DFT results

With PBEsol, we obtain for Fe substituting for Co (site 2 of 3) in Li4Co3OF8 (space group Cm) (1 in 9) a substitution energy of -0.65 eV. With PBE+D3(BJ), we obtain for a sheet of VSnS4 (space group P2/m) (2 layers) a cleavage energy of 0.43 J/m². Calculations on the In_Cd defect in perovskite cesium cadmium fluoride (sublattice concentration 1/7) with MACE-MPA-0 (machine-learned potential) yield a substitution energy of -0.88 eV. With PBEsol, we obtain for the Nb_Ta defect in TiTaSi₂ (space group P-6m2) (sublattice concentration 1/9) (remark: doubtful) a substitution energy of -0.09 eV. With rVV10, we obtain for a neutral Te-on-Ge antisite (site 2 of 3) in SnGe3Se2Te2 (space group Pm) (32-atom cell) a mean outward shift of the defect site's first shell of neighbours of 0.085 Å and a largest shift of a host atom of 0.368 Å. Calculations on MoSi2-type Hf₂Cu with r2SCAN yield a lattice constant a of 3.150 Å and a lattice constant c of 11.15 Å. In the lab, it shows a = 3.17, c = 11.133 Å (MoSi2 type). Calculations on the v_O× defect (site 1 of 3) in ZrSn₃O₈ (space group Immm) (24-atom supercell, elemental reference states) with SevenNet-l3i5 (machine-learned potential) yield a formation energy of 4.55 eV. With PBEsol, we obtain for β-magnesium pyrophosphate (space group C2/m) a lattice constant a of 6.447 Å, a lattice constant b of 8.302 Å, a lattice constant c of 4.511 Å and a β of the conventional cell of 103.4 °. With LDA, we obtain for the ordered GeS₀.₅Te₀.₅(010) surface (space group Cm) (8.0-Å-thick slab) a theoretical band gap of 0.71 eV. Calculations on the tetragonal diplatinum silicide(100) surface (7.9-Å-thick slab) with PBEsol yield a work function of 5.29 eV. Measurements on Pt2Si (I4/mmm) find a work function of 5.6 eV (approximate mid-value of reported values). Calculations on a two-dimensional crystal of InSbSe₃ with vdW-DF-cx (remark: doubtful) yield an electron affinity of 5.16 eV. With PBE, we obtain for galena (lead sulfide) a lattice constant a of 6.006 Å, a density of 7.334 g/cm³, a mean distance to the nearest neighbour of 3.003 Å and a mean distance from S to its 6 nearest neighbours of 3.003 Å. As measured, PbS (Fm-3m) has a = 5.936 Å (halite, 298 K) and a density of 7.5 g/cm³ (300 K). Calculations on the Al_Si defect in ordered MgSn₀.₅Si₀.₅N₂ (space group I-4) (sublattice concentration 1/4) with PBEsol yield a lattice constant a of 4.717 Å, a lattice constant c of 8.897 Å, a mean distance from the doped site to its 4 nearest neighbours of 1.883 Å and a change in volume per atom of 1.412 %. Calculations on the v_Si× defect (next to 1 Si and 3 Sn) in ordered Sn₀.₂₅Si₀.₇₅ (space group P3m1) (36-site supercell) with HSE06 (remark: doubtful) yield a net spin moment of the cell of 0.000 μB. Calculations on the 4H-silver(0001) surface (space group P6₃/mmc) (11.9-Å-thick slab) with RPBE yield a density of states within about 0.2 eV of the Fermi level of 0.294 states/eV per atom. With PBEsol, we obtain for fcc lithium a lattice constant a of 4.322 Å. In experiments on it, a = 4.4 Å (fcc, 78 K, cold worked). Calculations on ordered SrZr₀.₅Ti₀.₅O₃ (space group I4/m) with PBE (remark: doubtful: it includes the strain energy of another functional's geometry) yield a formation energy of -3.20 eV per atom. Calculations on the (10-10) surface of ScCuSi (space group P-62m) (5.5 Å film) with PW91 (remark: doubtful: it includes the strain energy of another functional's geometry) yield a surface energy of 1.95 J/m². Calculations on WMo₂VS₈ (space group Pmm2) with LDA (remark: doubtful: it includes the strain energy of another functional's geometry) yield a formation energy of -1.07 eV per atom. With r2SCAN, we obtain for the (11-20) surface of TiNbC2 (space group R-3m) (7.7 Å film) a density of states within about 0.2 eV of the Fermi level of 0.318 states/eV per atom. Calculations on Se substituting for N in Ga4PN3 (space group P-43m) (1 in 12) with PBE (remark: doubtful: it includes the strain energy of another functional's geometry) yield a substitution energy of -0.03 eV. With PBEsol, we obtain for a neutral In-on-Sc antisite in ScCu2InO4 (space group P-3m1) (32-atom cell) a mean outward shift of the defect site's first shell of neighbours of 0.050 Å and a largest shift of a host atom of 0.051 Å. Calculations on a sheet of 3R-MoS2 (space group R3m) (1 layer) with LAK yield a theoretical band gap of 1.73 eV. Calculations on the Ga_Ge defect (site 2 of 2) in ordered Si₀.₅Ge₂.₅N₄ (space group I-4) (Ga doping level: 20%) with r²SCAN+rVV10 yield a theoretical widest gap near the Fermi level of 2.064 eV and a theoretical gap between filled and empty levels of 0.000 eV. With MACE-MPA-0 (machine-learned potential), we obtain for ScAlIn₂O₆ (space group R3) an energy of mixing from ScIn3O6 and ScAl3O6 in the R3 structure of 25.75 meV/atom. With PBEsol, we obtain for WMoIrCo2Cu3 (space group Pm) a theoretical band gap of 0.00 eV. With MACE-MPA-0 (machine-learned potential), we obtain for La₃Si₂ (space group P4/mbm) a volume of 27.7 Å³ per atom. Calculations on a (0001) film of Te (about 12 Å thick) with PBEsol yield an ionization energy of 5.25 eV. Calculations on the Ni₂AsBi(11-20) surface (space group P-6m2) (7.6-Å-thick slab) with PBE yield a density of states within about 0.2 eV of the Fermi level of 0.700 states/eV per atom. Calculations on the (11-20) surface of wurtzite AlN (space group P63mc) (4.7 Å film) with PBE+D3 yield an electron affinity of 3.26 eV. When AlN (P63mc) is measured, the electron affinity is 1.9 eV. With HSE06@PBE, we obtain for the M'-yttrium tantalate(010) surface (space group P2/c) (5.4-Å-thick slab) a theoretical band gap of 6.65 eV. As measured, YTaO4 (P2/c) has an optical gap of 5.1 eV (at an unstated temperature, from absorption and luminescence, on a powder). Calculations on Zr₃GeO₈ (space group Cmmm) with PBE yield a theoretical widest gap near the Fermi level of 2.400 eV and a theoretical gap between filled and empty levels of 2.400 eV.